With r2SCAN meta-GGA, we obtain for TiFeRu2 (Fm-3m) a formation energy per atom of -0.38 eV/atom.

Calculations on Rb2Te (Pnma, no. 62) with HSE06+D3 yield a calculated minimum direct energy gap of 2.72 eV, a volumetric mass density of 3.93 g cm⁻³ and a decomposition energy ΔEd (compound minus competing phases) of -144 meV atom⁻¹. In experiments on Rb2Te (phase not stated), the density is 3.62 g/cm³ (pycnometric).

With HSE06+D3, we obtain for Cu3Ga7S12 (P-4, no. 81) a cell volume per atom of 19.7 Å^3/atom.

With r2SCAN meta-GGA, we obtain for Na2Sn2O3 (Pmn21, no. 31) a net magnetic moment μ of 0.00 μB per atom.

Calculations on Y5C2I8 (C2/m, no. 12) with r²SCAN+rVV10 yield a transport spin polarisation Pt (negative for minority spin) of 0.0 %, an rms Fermi velocity of 3.29 10⁵ m/s, a lowest Drude plasma frequency in any crystal direction of 0.14 eV, a ρ × λ of 91.4 10⁻¹⁶ Ω m², a resistivity–mean free path product along the most favorable axis of 32.0 10⁻¹⁶ Ω m² and a highest plasma frequency ωp in any direction of 2.46 eV.

Calculations on CsOs3O9 (P6/mmm, no. 191) with r2SCAN meta-GGA yield a transport spin polarisation Pt (negative for minority spin) of 0.0 %, a lowest Drude plasma frequency in any crystal direction of 4.24 eV, an ωp (maximum over directions) of 6.00 eV, a ρ × λ of 12.5 10⁻¹⁶ Ω m², a resistivity–mean free path product along the most favorable axis of 9.3 10⁻¹⁶ Ω m² and a resistivity–mean free path product along the least favorable axis of 15.1 10⁻¹⁶ Ω m².

Calculations on Rb3LuGe3O9 (C2221) with r2SCAN meta-GGA yield an ε_inf of 2.67, a frequency of the lowest Γ-point optical mode of 5 cm⁻¹ and a highest phonon frequency at Γ with the non-analytical term correction of 919 cm⁻¹.

Calculations on ZrNbTe2I2 (Imm2, no. 44) with r²SCAN+rVV10 yield a volumetric mass density of 6.20 g cm⁻³, a decomposition energy ΔEd (compound minus competing phases) of 30 meV atom⁻¹ and a cohesive energy Ec of 4.30 eV/atom.

With r2SCAN meta-GGA, we obtain for Sn (Fm-3m, no. 225) (no spin) a cell volume per atom of 27.3 Å^3/atom. Measurements on Sn (I41/amd) find a volume of 27.05 Å³/atom (diffraction).

Calculations on AcSiH (Cmcm, no. 63) with DFT (PBEsol) yield a logarithmically averaged phonon energy ħω_log of 23.6 meV and a product λ⟨ω²⟩ of EPC constant and mean square phonon frequency of 505 meV².

Calculations on BaAgCuGeS4 (I-4, no. 82) with r2SCAN meta-GGA yield a formation energy per atom of -0.93 eV/atom.

With r²SCAN+rVV10, we obtain for Rb2PbO2 (P-1, no. 2) a hole effective mass in the heaviest direction of 13.73 m₀, an energy separation between the highest and second-highest valence bands at the VBM k-point of 0.34 eV, a minimum interband spacing to the next-higher band over near-edge electron states of 0.57 eV, a minimum splitting between the top two valence bands near the VBM of 0.09 eV, a magnitude of the exchange splitting of the conduction band edge of 0.00 eV and an energy separation between the VBM and the opposite-spin valence band edge of 0.00 eV.